With DFT-PBE, we obtain for 1T-TiTe2 in P-3m1 a volumetric mass density of 6.048 g cm⁻³, an average nearest-neighbour interatomic distance of 2.777 Å, an a-axis lattice constant of 3.764 Å and an avg. NN distance at the Ti site (6 neighbors) of 2.777 Å. Experimentally, TiTe2 (P-3m1) has a density of 6.24 g/cm³ and a = 3.777, c = 6.498 Å (diffraction).